First-principles data

At the DFT (PBEsol) level, ScRuRhGa (F-43m) shows an electronic density of states near the Fermi level (within about 0.2 eV) of 0.690 states/eV per atom and a Fermi velocity averaged over the Fermi surface of 4.086 10⁵ m/s.
At the MACE-MPA-0 (machine-learned potential) level, ZrHfNb2N4 (P3m1) shows an atomic volume of 11 Å³ per atom.
According to DFT-LDA, NbSb4 (C2/c) has an electronic density of states near the Fermi level (within about 0.2 eV) of 0.502 states/eV per atom.
At the MACE-MPA-0 (machine-learned potential) level, Mg2YPt2 (I4/mmm) shows a lowest q = 0 optical phonon frequency ν_opt (minus sign if imaginary) of 76.07 cm^-1.
According to HSE06 hybrid DFT, In3PAs2 (P3m1) (on the lattice of In3PSb2) has a calculated band gap Eg of 0.0 eV. Experimentally, unstrained In3PAs2 (alloy, F-43m) has a band gap of 0.7 eV (0 K, transmission edge and photoluminescence).
According to DFT (PBEsol), In6BiSb2Te2Se (C2/m) (remark: doubtful: the cell and its end members may not have kept one structure) has a mixing enthalpy with respect to C2/m In6Sb3Te2Se and C2/m In6Bi3Te2Se of -0.486 meV/atom.
According to HSE06 hybrid DFT, Nb4GeSn3 (P-43m) has a calculated band gap Eg of 0.0 eV.
According to HSE06 hybrid DFT, NaZnCdGaO4 (I-4) has a highest Γ-point phonon frequency of the simulation cell of 658.4 cm^-1 and a mixing enthalpy with respect to I-42m NaCd2GaO4 and I-42m NaZn2GaO4 of -5.315 meV/atom.
At the r²SCAN+D3(BJ) level, stannite Ag2ZnSnS4 shows a calculated minimum direct band gap of 0.564 eV.
At the DFT (PBEsol) level, LiLuS2 (P-3m1) shows a lowest q = 0 optical phonon frequency ν_opt (minus sign if imaginary) of 126.7 cm^-1, an ε∞ (isotropic average) of 6.442, a static refractive index n(0) averaged over directions of 2.538 and a refractive index difference ne − no of -0.293.
According to DFT-LDA, PoCl (C2/m) (+2.25% biaxial strain in the (001) plane, other dimensions held) (remark: doubtful: it relaxed to a cell whose proportions differ from the given one's by over 8%) has a lowest q = 0 optical phonon frequency ν_opt (minus sign if imaginary) of 34.38 cm^-1.
According to rSCAN, chalcopyrite AgAlS2 (I-42d) has an atomic volume of 21 Å³ per atom. Experiment gives it a volume of 20.80 Å³/atom (diffraction).